crystal	space group	case	functional	remark	net moment [μB per atom]	expt.
Fe<sub>3</sub>Co<sub>2</sub>Ni	P4/mmm	(001)-plane biaxial strain: -3.6%	r2SCAN meta-GGA	-	2.21	-
MnFe<sub>2</sub>Si	Fm-3m	-	r2SCAN meta-GGA	-	1.58	saturation moment per atom 0.6 μB (L2_1, 5 K, bulk, prepared at 900 C)
VSnSe4	P3m1	at 1.5 GPa	DFT-LDA	-	0.18	-
Mn2Fe4CdGe	R-3m	-	DFT (PBEsol)	-	1.33	-
MnCdTe<sub>2</sub>	R3m	with the lattice vectors of MnHgTe<sub>2</sub>	DFT (PBEsol)	-	1.25	-
Na2CoSn2O6	Fdd2	-	r2SCAN meta-GGA	-	0.27	-
Ag<sub>2</sub>CoVO<sub>4</sub>	P2/c	-	PBE+U	-	0.50	-
MnGaAlO4	Imma	-	PBE+U	-	0.00	-
CdCoVO<sub>4</sub>	Pmmn	-	PBE+U	-	0.57	-
Mn<sub>2</sub>NiZn	P4/mmm	-	DFT (PBEsol)	-	1.79	-
CoCu<sub>3</sub>Al<sub>4</sub>	P3m1	-	PW91	-	0.12	-
C1b MnPtSb	-	-	DFT (PBE)	-	1.35	saturation moment per atom 1.373 μB (half-Heusler, MgAgAs-type C1b, single crystal, 2 K, SQUID-VSM magnetometry)
NbMnFe4	P-6m2	+1% biaxial strain in the (0001) plane	DFT (PBE)	-	1.70	-
cubic SRO	-	-	r2SCAN meta-GGA	-	0.42	SrRuO3 (GdFeO3-type orthorhombic perovskite, Pnma): saturation moment per atom 0.32 μB (approximate)
bcc iron	Im-3m	uniaxial strain ∥ [110]: +1.5%	SCAN	-	2.54	unstrained Fe (Im-3m): saturation moment per atom 2.22 μB (bulk)
B2 TiCu	Pm-3m	-	DFT (PBEsol)	-	0.43	-
CsTiSSe	Pmm2	-	HSE06 hybrid DFT	-	0.25	-
FePd (iron palladium)	Pm-3m	-	SCAN	not the ground state	1.78	Fe0.5Pd0.5 (alloy, Fm-3m): saturation moment per atom 1.586 μB
CuSnO2	Imma	-	DFT-LDA	not the ground state	0.00	-
FeCoO2	P-3m1	-	DFT (PBE)	-	1.72	-
Mg7Ni8Al3	C2/m	-	DFT (PBE)	-	0.00	-
CuMnSb	I-4m2	+3% uniaxial strain along [110]	BLYP	-	0.00	-
WTiV<sub>2</sub>O<sub>8</sub>	P2/m	-	DFT (PBEsol)	-	0.28	-
BaSrCr<sub>2</sub>O<sub>6</sub>	Fm-3m	with the lattice vectors of BaSrMo<sub>2</sub>O<sub>6</sub>	DFT (PBE)	-	0.40	-